Calculated properties

Formula; Symmetry; System; Method; Remark; Result; observed
V6WO12(10-11); R-3, no. 148; 11.2 Å thick; r²SCAN+rVV10; -; "density of states within about 0.2 eV of the Fermi level 0.226 states/eV per atom; spin polarisation near the Fermi level 100 %; largest spin moment on one atom 1.698 μB"; -
Hf3ZrNi4Ga2Sb2; C2, no. 5; -; r2SCAN; -; formation energy -0.75 eV per atom; -
ZrTi4Fe5; P4/mmm, no. 123; neutral Ti_Zr defect, 40-site supercell, all Δμ = 0 relative to the elemental phases; HSE06; doubtful: it includes the strain energy of another functional's geometry; formation energy -0.61 eV; -
BaAl4O7; P6_3/m, no. 176; -; HISS; -; bulk modulus 176 GPa; -
Mo3Re2S7Te3; Cm; neutral S-on-Mo antisite (next to 6 S), 30-atom cell; rVV10; -; density of states within about 0.4 eV of the Fermi level 0.328 states/eV per atom; -
TaMo3S7Te; P3m1, no. 156; neutral Va_Mo defect (site 1 of 3), 36-site supercell, all Δμ = 0 relative to the elemental phases; optB88-vdW; doubtful: it includes the strain energy of another functional's geometry; formation energy 3.35 eV; -
Cs2PtIClBr2; Pm, no. 6; -; HSE06; -; "shear modulus (Hill average) 4.91 GPa; Young's modulus (Hill average) 12.26 GPa; energy of mixing from Cs2PtCl2Br2 and Cs2PtI2Br2 in the Pmm2 structure 1.448 meV/atom; Poisson's ratio (Hill average) 0.249; longitudinal speed of sound in a polycrystal 1.866 km/s; transverse speed of sound in a polycrystal 1.079 km/s"; -
Lu2Ge2O7; C2/m, no. 12; -; SevenNet-0 (machine-learned potential); -; volume 13.8 Å³ per atom; Lu2Ge2O7 (P41212): volume 12.57 Å³/atom (diffraction)
ScGe; P2_1/m, no. 11; -; r2SCAN; -; volume 19.1 Å³ per atom; -
NbCuSn(010); Pnma, no. 62; 7.8 Å thick; r²SCAN+D3(BJ)-ATM; -; surface energy 1.96 J/m²; -
CrB-type YSi; Cmcm, no. 63; In_Si defect, 1 in every 16 substituted; LDA; -; density of states within about 0.4 eV of the Fermi level 0.571 states/eV per atom; -
Ba2Sr2P2O; I4/mmm, no. 139; -; r2SCAN; -; "hole mass (harmonic mean over directions) 0.357 m_e; shear modulus (Hill average) 31.53 GPa; Young's modulus (Hill average) 78.24 GPa; elastic constant C11 109.0 GPa; elastic constant C12 23.47 GPa; elastic constant C13 23.82 GPa"; -
WAl3; Pmm2, no. 25; -; OFR2; -; density of states within about 0.4 eV of the Fermi level 0.336 states/eV per atom; -
Cd2HgZnSe4; Amm2; Al substituting for Cd, 1 in 8; r2SCAN; -; substitution energy 0.21 eV; -
MgZn2WO6; R3, no. 146; neutral Va_W defect, 40-atom simulation cell; HSE06; -; "calculated gap between filled and empty levels 1.796 eV; net spin moment of the cell 6 μB; largest spin moment on one atom 0.834 μB"; -
Hf2ZrC2N; P3m1; B substituting for C (next to 6 Hf), 25% B; r2SCAN; -; "lattice constant a 3.284 Å; lattice constant c 8.101 Å; mean distance from the doped site to its 6 nearest neighbours 2.361 Å; change in volume per atom 1.765 %"; -
YC(010); C2/m, no. 12; 3.5 Å thick; r2SCAN; -; "mean distance to the nearest neighbour 1.837 Å; distance between the film's outermost nuclei 2.651 Å; shortest distance between two atoms 1.401 Å"; -
BaPdO3(100); C2/m, no. 12; 19.5 Å thick; PBEsol; -; calculated smallest direct gap 1.598 eV; -
BaPd2SnSb; P2_1/m, no. 11; -; PET-OMat-S (machine-learned potential); without LO-TO splitting; highest zone-center phonon frequency 157 cm⁻¹; -
Pd2NiAu3Sn6; C2/m; (100) surface, 10.8 Å film; PBEsol; -; surface energy 0.90 J/m²; -
MgMoF6; C2/m, no. 12; S_F defect (site 1 of 2), 1 in every 24 substituted; HSE06+D3(BJ); -; "calculated gap between filled and empty levels 2.304 eV; net spin moment of the cell 7 μB; largest spin moment on one atom 1.296 μB"; -
Ba3Se2Po; P-3m1; -; HSE06; -; volume 39.5 Å³ per atom; -
Ti2InN; P6_3/mmc, no. 194; Nb_Ti defect, 1 in every 16 substituted; SCAN+rVV10; doubtful: it includes the strain energy of another functional's geometry; substitution energy 1.02 eV; -
Mn3B2; P4/mbm; -; PET-OMat-S (machine-learned potential); -; lowest optical phonon at the zone centre (negative if imaginary) 200.4 cm⁻¹; -